Compound	Space group	Case	Method	Remark	Volume [Å^3/atom]	measured
ZnLu2O4	Fd-3m	-	PBEsol	-	13.3	-
dhcp Pd	-	under uniaxial strain of +0.8% in the [112̄0] direction	rMS-RPBEl	-	14.8	unstrained Pd (Fm-3m): volume = 14.71 Å³/atom (diffraction)
zinc-blende SZn	-	under uniaxial strain of -1% in the [001] direction	SCAN+rVV10	-	19.2	unstrained SZn (F-43m): volume = 20.51 Å³/atom (diffraction)
AgLa₅	P4/mmm	under biaxial strain of +1% in the (110) plane	PBEsol	-	31.3	-
Ca₂GeMg₂Sn	Imma	-	HSE06	-	25.8	-
Nb₂O₆Pb	C2/m	under biaxial strain of +3% in the (001) plane	PBEsol	-	15.2	unstrained Nb2O6Pb (R3m): volume = 13.62 Å³/atom (diffraction)
Hf₄ScTi	Amm2	under biaxial strain of -1.2% in the (100) plane	PBEsol	-	20.6	-
AlGa₃P₂Sb₂	R3m	-	vdW-DF2	-	27.4	-
CsFH₂Sr	P4/mmm	at 1 GPa	BEEF-vdW	-	22.8	-
MgAs2	I4122	-	PBEsol+D3	-	23.0	-
Nb8Ga	Fmmm	-	SevenNet-l3i5 (machine-learned potential)	-	18.1	-
Ruddlesden-Popper Ba₂O₄Zr	-	at 12 GPa	rigid-ion Morse (force field)	-	15.6	Ba2O4Zr (I4/mmm) at ambient pressure: volume = 17.16 Å³/atom (diffraction)
Si₂TaW₂Zr	Fmm2	-	HSE06	-	15.7	-
CoSiV	F4̄3m	under biaxial strain of +1.6% in the (001) plane	PBEsol	-	13.1	unstrained CoSiV (Pnma): volume = 12.23 Å³/atom (293 K, diffraction)
CdCu₂GeS₂Se₂	P1	-	PET-OMat-S (machine-learned potential)	-	22.1	-
Cd3ZnTe3S	Pmm2	-	r2SCAN	-	30.7	-
BaY₃	P4/mmm	-	r2SCAN	-	38.5	-
Ga₂In₂SSe₃	Pm	under biaxial strain of -3% in the (001) plane	PET-OMat-S+D3(BJ) (machine-learned potential)	-	24.9	-
B₃Ir	P6̄m2	-	PET-OMat-S (machine-learned potential)	-	8.6	-
HfNi₄Si₄Ta	Cmmm	at 20 GPa	optB88-vdW	-	12.2	-
Ga₄HfSb₄Sc₂Zr	I4mm	-	r2SCAN-L	-	21.9	-
TlAgSe	P4/nmm	-	r2SCAN	-	25.8	TlAgSe (Pnma): volume = 25.11 Å³/atom (diffraction)
HfS₈Ti₂V	P3m1	-	r2SCAN+rVV10	-	19.6	-
Ni₈Sn	I4/mmm	under biaxial strain of -3% in the (001) plane	SevenNet-l3i5 (machine-learned potential)	-	11.5	-
Ir₂RuW	P4/mmm	-	r2SCAN	-	14.3	-
Cd2PbS2Te	I-4m2	-	SevenNet-l3i5 (machine-learned potential)	-	32.8	-
CuTi₂	P2₁/m	-	PET-MAD-S 1.6 (machine-learned potential)	doubtful	15.1	-
B2PSb	R3m	-	r2SCAN	-	14.8	-
GeNbTi	I4/mmm	-	PBEsol	-	16.0	-
Ba2CuZn	R3m	-	r2SCAN+D3(BJ)	-	36.8	-
BeHgTe₄Zn₂	I4̄	-	r2SCAN	-	28.5	-
PdCuO2	R-3m	-	WC	-	11.0	-